Compound; Symmetry; Case; measured; Method; Remark; Result
LiIrS2; P-3m1; -; -; mBEEF; doubtful; electron effective mass 0.48 m0
BaHfV2O8; P-3m1; -; -; PBEsol+U; -; theoretical band-gap energy 3.2 eV
Cu3Ni; I4/mmm; in the Cu3Al lattice; -; r²SCAN-L; -; magnetization M 0.0 Bohr magnetons per atom
rutile hafnium dioxide; -; under biaxial strain of -1% in the (001) plane; "unstrained HfO2 (monoclinic, P21/c): thermal conductivity = 1.14 W/(m K); unstrained HfO2 (phase not stated): thermal conductivity = 1.73 W/(m K) (ceramic, density 9.0 g/cm3), thermal conductivity = 1.7 W/(m K) (298 K, typical insulator ceramic, specific gravity 9.0)"; GGA-PBEsol; -; "lowest zone-centre optic mode frequency (negative when imaginary) 95.27 cm^-1; mean phonon thermal conductivity κph at a temperature of 300 K 23.28 W m-1 K-1; 300 K lattice thermal conductivity (LTC) transverse to the c axis 20.25 W m-1 K-1; κph ∥ c at 300 K 29.35 W m-1 K-1; mean κ_lat of the monoisotopic crystal at T = 300 K 23.39 W m-1 K-1"
Zr2InAl; P4/mmm; +1% biaxial strain in the (100) plane, other dimensions held; -; r²SCAN; -; "average nearest-neighbour interatomic distance 3.006 Å; distance from zirconium to the closest atom in its first coordination shell 2.984 Å; maximum first-shell Zr–neighbour separation r_max 3.218 Å"
ZrSi4C5; P3m1; -; -; HSE06; doubtful; directional harmonic mean hole mass ⟨1/mh*⟩⁻¹ 0.659 m0
AuAgIn2; Pm; -; -; HSE06; -; theoretical band-gap energy 0.0 eV
SrMgZn2H7F; Amm2; -; -; GGA-PBEsol; -; volume per atom 11 Å³ per atom
AuCu5In2; I4/mmm; -; -; HSE06; -; density of states N(E) averaged over approximately EF ± 0.2 eV 0.229 states/eV per atom
rhombohedral barium titanium oxide; R3m; -; bulk modulus = 124 GPa (rhombohedral perovskite, 175 K, high-pressure neutron powder diffraction); GGA-PBEsol; -; bulk modulus 124 GPa
Sc2CH2; P-3m1; -0.5% biaxial strain in the (0001) plane; -; r²SCAN+rVV10; -; "density of states N(E) averaged over approximately EF ± 0.2 eV 0.113 states/eV per atom; E_strained − E_unstrained 0.499 meV/atom; mean in-plane normal stress in the tension-positive convention -1.518 GPa"
Nb4C2SeSTe2; Cm; -; -; rVV10; -; volume per atom 19 Å³ per atom
HfNb2C2N; P3m1; -; -; PET-OMat-S (machine-learned potential); -; "Hill shear modulus 156.5 GPa; Young's modulus (Voigt–Reuss–Hill average) 390.6 GPa; C11 456.2 GPa; C12 147.1 GPa; C13 170.2 GPa; C33 434.5 GPa"
TiPdZn2; F-43m; -; -; HSE06; doubtful: it includes the strain energy of another functional's geometry; heat of formation -0.4 eV atom⁻¹
InB3N4; Cm; under biaxial strain of -1% in the (001) plane; -; r²SCAN; -; "lattice parameter a 9.382 Å; cell length b 2.627 Å; cell parameter along the c axis 5.733 Å; density 4.918 g/cm^3; average nearest-neighbour interatomic distance 1.561 Å; distance from nitrogen to the closest atom in its first coordination shell 1.465 Å"
In3AsSb2; P3m1; -; -; r²SCAN; -; Debye temperature from elastic constants 214.1 K